Compound & Space group & Case & observed & Method & Remark & Result \\
\hline
MoTiTe4 & P4/mmm & - & - & WC & - & magnetic moment 0.39 μB per atom \\
WMoS2Se2 & P-6m2 & - & - & GFN1-xTB (tight binding) & - & bulk modulus 54 GPa \\
chalcopyrite magnesium silicon phosphide & I$\bar{4}$2d & - & volume 20.65 Å³/atom (diffraction) & PBEsol & - & volume 20.7 Å³ per atom \\
β-cobalt & - & - & C12 160 GPa (298 K), C44 92 GPa (298 K), Poisson's ratio 0.337 (β (fcc), 298 K); Co (P63/mmc): longitudinal speed of sound 5.827 km/s (298 K); Co (cubic close-packed (fcc), nanocrystalline, Fm-3m): ordered moment 1.8 μB (film, 21.6 nm, for Co, 300 K, SQUID magnetometry); Co (fcc + hcp): transverse speed of sound 2.98 km/s (polycrystal, cast, mixed 33% fcc and 67% hcp) & r2SCAN & - & elastic constant C12 173.9 GPa; elastic constant C44 163.1 GPa; largest spin moment on one atom 1.875 μB; Poisson's ratio (Hill average) 0.285; longitudinal speed of sound in a polycrystal 6.226 km/s; transverse speed of sound in a polycrystal 3.411 km/s \\
hafnium ditelluride & P$\bar{3}$m1 & +1% isotropic strain within the (0001) plane & - & PBE+rVV10L & - & density of states within about 0.2 eV of the Fermi level 0.264 states/eV per atom; mean Fermi velocity 4.370 10⁵ m/s; energy relative to the unstrained cell 1.363 meV/atom; mean in-plane stress, positive in tension 0.764 GPa \\
hafnium tantalum carbide Hf$_3$Ta$_3$C$_4$ & P3m1 & - & - & r2SCAN & - & volume 14.2 Å³ per atom \\
YCd$_4$PO$_4$ & P4/mmm & +1.6% isotropic strain within the (001) plane & - & rev-vdW-DF2 & doubtful: the k-mesh, or the interpolation on it, may be too coarse & density of states at the Fermi level 0.011 states/eV per atom \\
AuAg9In2 & Cmmm & - & - & r2SCAN & - & volume 18.0 Å³ per atom \\
vacancy-ordered double perovskite cesium tellurium chloride & - & P = 2 GPa & Cs2TeCl6 (Fm-3m) at ambient pressure: highest zone-centre phonon 289 cm⁻¹ (single crystal, Raman) & PBEsol & without LO-TO splitting & highest zone-center phonon 292 cm⁻¹ \\
zirconium vanadium tungsten telluride Zr$_2$VWTe$_8$ & - & nanosheet & - & LDA & not the ground state; doubtful & largest spin moment on one atom 1.238 μB \\
thallium titanium fluoride Tl$_2$TiF$_6$ & P$\bar{3}$m1 & - & - & r2SCAN & - & bulk modulus 36 GPa \\
Mn6PtAl2 & P-62m & at 5 GPa & - & PBEsol & doubtful & lattice constant a 6.867 Å; lattice constant c 2.537 Å; density 9.276 g/cm³; mean distance to the nearest neighbour 2.406 Å; shortest distance from Pt to its first shell of neighbours 2.444 Å; longest distance from Pt to its first shell of neighbours 2.537 Å \\
PbF2 & Fm-3m & at 2.5 GPa & PbF2 (Fm-3m) at ambient pressure: volume 18.02 Å³/atom (diffraction) & PET-MAD-S 1.6+D3(BJ) (machine-learned potential) & - & volume 16.7 Å³ per atom \\
hafnium vanadium nitride HfVN$_2$ & P4/mmm & - & - & PBE & not the ground state & longitudinal speed of sound in a polycrystal 6.628 km/s; transverse speed of sound in a polycrystal 3.870 km/s; elastic Debye temperature 582.4 K \\
intermetallic PdNi$_4$ & R$\bar{3}$m & ferromagnetic order & - & PBE & doubtful: it includes the strain energy of another functional's geometry & formation energy 0.08 eV per atom \\
strontium hafnium titanium oxide Sr$_2$HfTiO$_6$ & I4/m & - & - & PBE & - & lowest optical phonon at the zone centre (negative if imaginary) -36.24 cm⁻¹; mean electronic relative permittivity 5.196; long-wavelength refractive index (mean over directions) 2.279; birefringence (extraordinary less ordinary index) 0.015 \\
lithium bismuth niobium oxide Li$_2$BiNbO$_6$ & R$\bar{3}$ & - & - & LDA & - & electron effective mass 0.75 electron masses \\
Sr3CoIrO6 & R-3c & +4.5% biaxial strain in the (0001) plane, other dimensions held & - & CHGNet 0.3.0 (machine-learned potential) & - & energy relative to the unstrained cell 30.06 meV/atom; mean in-plane stress, positive in tension 6.918 GPa \\
lead hafnium aluminum carbide Pb$_3$Hf$_3$Al$_2$C$_2$ & P$\bar{4}$m2 & - & - & r2SCAN & doubtful: it includes the strain energy of another functional's geometry & formation energy 0.28 eV per atom \\
zirconium tantalum carbide ZrTa$_3$C$_4$ & Pmm2 & - & - & PET-OMat-S (machine-learned potential) & - & volume 12.0 Å³ per atom \\
GaAlAsBi & I2$_1$2$_1$2$_1$ & -1% isotropic strain within the (001) plane & - & PBEsol & - & volume 26.7 Å³ per atom \\
ZrSnSe$_3$Te & - & nanosheet, with the lattice vectors of ZrTiSe$_3$Te & - & HSE06 & - & theoretical band gap 0.00 eV \\
MnFeAs & P4/nmm & -1.5% uniaxial strain along [110] & - & PBE & - & mean transverse strain 0.289 % \\
cadmium silicide Cd$_7$Si & P4/mmm & uniaxially strained by +0.5% along [001] & - & PBEsol & doubtful: the k-mesh, or the interpolation on it, may be too coarse & lattice constant a 4.318 Å; lattice constant c 8.803 Å; mean distance to the nearest neighbour 3.053 Å; shortest distance from Si to its first shell of neighbours 3.053 Å; longest distance from Si to its first shell of neighbours 3.057 Å \\